Simulation summary

According to DFT-r2SCAN, orthorhombic KCuHfS3 (010) (Cmcm) has an ionization energy of 2.00 eV.

At the r2SCANh level, triclinic Y11Al23Ge2N36 (P1) shows a calculated band gap of 2.13 eV.

According to DFT-r2SCAN, the (101) surface of La3GaN (Imma) has a surface energy of 0.82 J/m2.

At the r2SCAN+rVV10 level, rhombohedral BaSn2Bi (01-15) (R-3m) shows a work function of 3.44 eV.

At the r2SCAN+rVV10 level, orthorhombic K2Pt2V2OS7 (Pmn21) shows a bulk modulus of 24 GPa.

According to DFT-r2SCAN, MoFeP (P-62m) has a density of 8.29 g/cm³, an energy above competing phases of 39 meV/atom and a states at Fermi level of 0.73 per eV per atom.

According to DFT-HSE06, tetragonal LiBaAl3N4 (I4/m) has a calculated least direct gap of 3.55 eV.

According to r2SCAN+rVV10, monoclinic Ag2HgSnTe2Se2 (110) (C2) has a surface energy of 0.37 J/m2.

At the r2SCAN+U level, monoclinic Rb6MnW2O12 (C2/m) (remark: the magnetic order is undecided) shows a largest atomic moment of 0.83 μB, a magnetisation of 0.00 T and a lead of parallel spins over the best other order of 0.0 meV per magnetic atom.

According to DFT-r2SCAN, Cs6K6Ge8Ta6Si4O45 (P1) has a net magnetic moment of 0.00 μB/atom.

According to BEEF-vdW, on RPBE's structures, monoclinic Ta6C5 (131) (C2/m) has an adsorption energy of O by BEEF-vdW of -1.37 eV.

According to DFT-r2SCAN, Hf15WO32 (P1) has a shear modulus of 104 GPa and a Young's modulus of 268 GPa.

According to DFT-r2SCAN, trigonal Pb2Zr11N10 (P-3m1) has a density of 7.94 g/cm³, an energy above competing phases of 35 meV/atom, a cohesive energy of 6.74 eV/atom and a states at Fermi level of 0.25 per eV per atom.

According to r2SCAN+rVV10, triclinic K4FeSb3S8 (P-1) has a shear modulus of 8 GPa and a Young's modulus of 21 GPa.

According to DFT-HSE06, inverse spinel CdIn2S4 (Imma) has a calculated band gap of 1.22 eV. Measurements on CdIn2S4 (spinel, Fd-3m) find a band gap of 2.28 eV (300 K, indirect, allowed, optical).

According to r2SCAN+rVV10, trigonal ordered Ga0.75Al0.25Te (P3m1) has a density of 5.05 g/cm³, an energy above competing phases of 5 meV/atom and a cohesive energy of 3.27 eV/atom.

At the DFT-r2SCAN level, cubic Hf2TaOs (Fm-3m) shows a net magnetic moment of 0.00 μB/atom.

According to DFT-r2SCAN, cubic Ti9Ru15Ge8 (F-43m) has a formation energy of -0.72 eV/atom.

According to HSE06 with spin-orbit coupling where it matters, averaged at 300 K, over all directions, orthorhombic Mg3PN (Pnma) (carriers: holes) has a mean hole mass in HSE06 of 0.57 mₑ.

At the DFT-r2SCAN level, monoclinic BaLa5Sb6 (131) (C2/m) shows a work function of 4.25 eV.

At the DFT-r2SCAN level, monoclinic Hf3SnO8 (111) (P2) shows a surface energy of 1.46 J/m2.

At the DFT-r2SCAN level, cubic Mo2Ni21B7 (Fm-3m) shows a volume of 9.5 Å³/atom.

According to DFT-r2SCAN, the (40-1) surface of NiNbO4 (C2/m) has an adsorption energy of H by r2SCAN of -1.71 eV.

At the DFT-r2SCAN level, IrSbS (Pca21) shows a volume of 18.7 Å³/atom. Experiment gives it a volume of 18.23 Å³/atom (diffraction).

At the DFT-HSE06 level, La4C9 (R3c) shows a calculated least direct gap of 1.05 eV.

According to r2SCAN+rVV10, monoclinic CdBe3Se4 (401) (P21) has a surface energy of 0.56 J/m2.

At the DFT-r2SCAN level, monoclinic TiNb4Si2Sb (C2/m) shows a formation energy of -0.66 eV/atom.

At the DFT-r2SCAN level, monoclinic Sr2CoTaO6 (Cm) shows a density of 6.83 g/cm³, an energy above competing phases of 32 meV/atom and a cohesive energy of 6.13 eV/atom.

According to DFT-HSE06, monoclinic CaTb2Al2GeTe8 (P21/m) (remark: 4f levels left out) has a calculated least direct gap of 1.87 eV and a calculated band gap with spin-orbit coupling of 1.62 eV.

At the DFT-r2SCAN level, triclinic Pd11Ag24Te (P1) shows a net magnetic moment of 0.00 μB/atom.

At the r2SCAN+U level, CsLiNi12Sb2O18 (C2/m) shows a net magnetic moment of 0.00 μB/atom.

According to r2SCAN+rVV10, triclinic Cs6SbTe5O11F7 (P1) has a formation energy of -1.96 eV/atom.